Computed values

| Formula | Space group | Case | Theory | Remark | Result | experiment |
|---|---|---|---|---|---|---|
| tetragonal Nb2CN | No. 129 | - | LDA | - | average DOS within approximately ±0.4 eV of the Fermi level 0.415 states/eV per atom | - |
| trigonal Ta2NbVC2 | No. 156 | superlattice with 1/1 periodicity | PBE | - | average DOS within approximately ±0.4 eV of the Fermi level 0.460 states/eV per atom | - |
| tetragonal DyLuPt2Bi2 | No. 115 | superlattice with 1/1 periodicity | r2SCAN | - | average DOS within approximately ±0.4 eV of the Fermi level 0.502 states/eV per atom; spin polarization near the Fermi level -65.69 %; maximum local spin moment 4.705 μ_B | - |
| HfTiC2 | P-6m2 | - | SCAN | - | average DOS within approximately ±0.4 eV of the Fermi level 0.136 states/eV per atom | - |
| orthorhombic HfZrNb2N4 | No. 25 | superlattice with 1/1 periodicity | r2SCAN | - | average DOS within approximately ±0.4 eV of the Fermi level 0.367 states/eV per atom | - |
| orthorhombic InGaNAs | No. 25 | - | PBEsol | - | average DOS within approximately ±0.4 eV of the Fermi level 0.226 states/eV per atom | - |
| trigonal NbMoN2 | No. 164 | - | PW91 | - | average DOS within approximately ±0.4 eV of the Fermi level 0.403 states/eV per atom | - |
| monoclinic Hf2S2TeSe | No. 8 | superlattice with 1/1 periodicity | r2SCAN+rVV10 | - | average DOS within approximately ±0.4 eV of the Fermi level 0.090 states/eV per atom | - |
| orthorhombic TiAlW4 | No. 65 | superlattice with 1/1 periodicity | PBE | - | average DOS within approximately ±0.4 eV of the Fermi level 0.673 states/eV per atom | - |
| bcc Fe | - | - | PBEsol | - | average DOS within approximately ±0.4 eV of the Fermi level 0.932 states/eV per atom; spin polarization near the Fermi level 35.25 %; maximum local spin moment 2.114 μ_B; direction-averaged ω_p 7.003 eV; directionally averaged resistivity–mean free path product 5.110 10⁻¹⁶ Ω m² | ordered moment = 2.2 μB (for Fe, polarized neutron diffraction), plasma energy = 4.09 eV (by Drude fit to optical constants) |
| orthorhombic FeCoB2 | No. 31 | - | r2SCAN | - | average DOS within approximately ±0.4 eV of the Fermi level 0.485 states/eV per atom; spin polarization near the Fermi level -34.54 %; maximum local spin moment 1.855 μ_B | - |
| tetragonal Ag2Li4BiSb | No. 123 | superlattice with 1/1 periodicity | r2SCAN+D3(BJ) | doubtful: the cells may differ in a second way, such as a distortion that only some of them made, so their differences needn't come from the stated change | average DOS within approximately ±0.4 eV of the Fermi level 0.155 states/eV per atom | - |
| tetragonal MnFeCo2Ni2 | No. 99 | superlattice with 1/1 periodicity | r2SCAN+rVV10 | - | average DOS within approximately ±0.4 eV of the Fermi level 0.845 states/eV per atom; spin polarization near the Fermi level -49.87 %; maximum local spin moment 3.223 μ_B | - |
| orthorhombic NbWMo | No. 42 | - | r2SCAN+rVV10 | - | average DOS within approximately ±0.4 eV of the Fermi level 0.471 states/eV per atom | - |
| triclinic Al2Ga2N2PAs | No. 1 | superlattice with 2/2 periodicity | r2SCAN | - | average DOS within approximately ±0.4 eV of the Fermi level 0.088 states/eV per atom | - |
| tetragonal Ba2NbTiO6 | No. 123 | - | r2SCAN | - | average DOS within approximately ±0.4 eV of the Fermi level 0.202 states/eV per atom | - |
| hexagonal WMoNi6 | No. 187 | - | RPBE | - | average DOS within approximately ±0.4 eV of the Fermi level 0.989 states/eV per atom | - |
| tetragonal CoRh | No. 123 | superlattice with 1/1 periodicity | PBEsol | - | average DOS within approximately ±0.4 eV of the Fermi level 1.520 states/eV per atom; spin polarization near the Fermi level -17.21 %; maximum local spin moment 1.826 μ_B | - |
| MnFeCo2Pt2Ni2 | P4mm | 1 + 1 superlattice | PBE | - | average DOS within approximately ±0.4 eV of the Fermi level 0.952 states/eV per atom; spin polarization near the Fermi level -21.98 %; maximum local spin moment 3.251 μ_B | - |
| orthorhombic Ag2CuIn | No. 25 | - | r2SCAN | - | average DOS within approximately ±0.4 eV of the Fermi level 0.280 states/eV per atom | - |
| hexagonal CoPd | No. 187 | - | PBE+D2 | - | average DOS within approximately ±0.4 eV of the Fermi level 1.090 states/eV per atom; spin polarization near the Fermi level -73.31 %; maximum local spin moment 1.957 μ_B | Co0.5Pd0.5 (alloy, Fm-3m): ordered moment = 1.97 μB (for Co, magnetic diffuse neutron scattering) |
| monoclinic HfTiCN | No. 12 | superlattice with 1/1 periodicity | WC | - | average DOS within approximately ±0.4 eV of the Fermi level 0.304 states/eV per atom | - |
| tetragonal BaSrNbTiO6 | No. 99 | superlattice with 1/1 periodicity | r2SCAN | - | average DOS within approximately ±0.4 eV of the Fermi level 0.199 states/eV per atom | - |
| C15 HfCo2 | Fd-3m | - | LDA (VWN) | - | average DOS within approximately ±0.4 eV of the Fermi level 1.365 states/eV per atom; spin polarization near the Fermi level -13.66 %; maximum local spin moment 0.301 μ_B | - |
| hexagonal Ta2CN | No. 187 | superlattice with 1/1 periodicity | r2SCAN | - | average DOS within approximately ±0.4 eV of the Fermi level 0.496 states/eV per atom | - |
| hexagonal Y2Fe2CuNi6Pt | No. 187 | superlattice with 1/1 periodicity | PBEsol | - | average DOS within approximately ±0.4 eV of the Fermi level 0.963 states/eV per atom; spin polarization near the Fermi level -41.29 %; maximum local spin moment 2.611 μ_B | - |
| Au2AlPbO4 | P-3m1 | 1 + 1 superlattice | rev-vdW-DF2 | - | average DOS within approximately ±0.4 eV of the Fermi level 0.228 states/eV per atom | - |
| NiFe | P-6m2 | - | WC | - | average DOS within approximately ±0.4 eV of the Fermi level 0.976 states/eV per atom; spin polarization near the Fermi level -39.93 %; maximum local spin moment 2.424 μ_B | Fe0.5Ni0.5 (alloy, Fm-3m): ordered moment = 2.54 μB (single crystal, for Fe, 300 K, disordered, neutron scattering) |
| monoclinic HfZrCN | No. 12 | superlattice with 1/1 periodicity | r2SCAN+rVV10 | - | average DOS within approximately ±0.4 eV of the Fermi level 0.232 states/eV per atom | - |
| FeB-type TiSi | No. 62 | - | WC | doubtful: the average over energy may be far from the value at the Fermi level itself, and can even change the other way | average DOS within approximately ±0.4 eV of the Fermi level 0.403 states/eV per atom | - |
| tetragonal Co2NiPtCu4 | No. 99 | superlattice with 1/1 periodicity | PBE | - | average DOS within approximately ±0.4 eV of the Fermi level 0.840 states/eV per atom; spin polarization near the Fermi level -54.58 %; maximum local spin moment 1.705 μ_B | - |
| orthorhombic ZrTi2VSi2Ge2 | No. 47 | superlattice with 2/2 periodicity | PBE | - | average DOS within approximately ±0.4 eV of the Fermi level 0.628 states/eV per atom | - |